orthorhombic Ti₂TaGe₂Si₄ in C222 / HSE06 / formation energy -0.49 eV per atom
orthorhombic WTi₂VC₄ in Pmm2 / HSE06 (remark: doubtful: it includes the strain energy of another functional's geometry) / formation energy -0.13 eV per atom
monoclinic Pb₂Si₃C₃ in Pm / PET-OMat-S (machine-learned potential) / formation energy 0.36 eV per atom
tetragonal TiRhCuSi₂ in I4̄m2 / HSE06 (remark: doubtful: it includes the strain energy of another functional's geometry) / formation energy -0.63 eV per atom
orthorhombic TaMo₂Si₆ in C222 / HSE06 (remark: doubtful: it includes the strain energy of another functional's geometry) / formation energy -0.50 eV per atom
cubic TiMnRhPb in F4̄3m / PET-OMat-S (machine-learned potential) / formation energy -0.08 eV per atom
WPt2 in I4/mmm / GAM / formation energy -0.04 eV per atom
tetragonal Hf₃Ru₂Ir in P4/mmm / SCAN+rVV10 (remark: doubtful: it includes the strain energy of another functional's geometry) / formation energy -0.98 eV per atom
cubic NiGaP in F4̄3m / SOGGA11 / formation energy -0.33 eV per atom
hexagonal ScHf₃Zr₂ in P6̄2m / MS-B86bl (remark: doubtful: it includes the strain energy of another functional's geometry) / formation energy -0.01 eV per atom
In4Co in I4/mmm / r2SCAN / formation energy 0.13 eV per atom
beta-PdCu / LAK / formation energy -0.14 eV per atom; vs lab value: formation enthalpy -25.3 kJ/mol
trigonal W₃RuN₄ in P3m1 / vdW-DF2 (remark: doubtful: it includes the strain energy of another functional's geometry) / formation energy -0.08 eV per atom
rhombohedral CaNi₃ in R3̄m / RPA@r2SCAN (remark: doubtful: it includes the strain energy of another functional's geometry) / formation energy 0.03 eV per atom
MgYPt2 in Fm-3m / LAK (remark: doubtful: it includes the strain energy of another functional's geometry) / formation energy -1.08 eV per atom
monoclinic Pb₅C₄Ge in Cm / LDA / formation energy 1.26 eV per atom
monoclinic SrSnTe₂ in Cm / PET-OMAD-S (machine-learned potential) / formation energy -1.00 eV per atom
Mg2La4TlGaN2 in I4/mmm / r2SCAN / formation energy -0.84 eV per atom
orthorhombic ZnCuAl in Ama2 / PET-MAD-S 1.6 (machine-learned potential) (remark: doubtful: it relaxed to a cell whose proportions differ from the given one's by over 8%) / formation energy -0.09 eV per atom
tetragonal CrNi₄ in I4/m / RPA@r2SCAN / formation energy 0.01 eV per atom
triclinic VNICl₃ in P1̄ / rVV10 / formation energy -0.88 eV per atom
monoclinic CuGaSeTe in Cc / r2SCAN / formation energy -0.45 eV per atom
trigonal Al₃NP₂ in P3m1 / HSE06 / formation energy -0.68 eV per atom
CdIn5 in P4/mmm / r2SCAN / formation energy 0.01 eV per atom
Fe₂NiGa inverse Heusler alloy / r2SCAN / formation energy -0.18 eV per atom
Be3Zn3Se5Te in P3m1 / r2SCAN / formation energy -0.76 eV per atom
monoclinic CsRb₂Ir₃Te₆ in Cm / optB88-vdW (remark: doubtful: it includes the strain energy of another functional's geometry) / formation energy -0.52 eV per atom
cubic calcium hexafluorotitanate in Fm3̄m / SevenNet-0+D3(BJ) (machine-learned potential) / formation energy -3.60 eV per atom
rhombohedral CsK₂Cu₃As₂ in R3̄m / r2SCAN+rVV10 / formation energy -0.40 eV per atom
InTe in R-3m / r2SCAN+D3(BJ) / formation energy -0.45 eV per atom; vs lab value: InTe (I4/mcm): formation enthalpy -17.2 kcal/mol (298 K)
orthorhombic Sr₂AuGe in Amm2 / rev-vdW-DF2 / formation energy -0.64 eV per atom
rhombohedral InGa₄Al₂P₇ in R3m / PBEsol / formation energy -0.41 eV per atom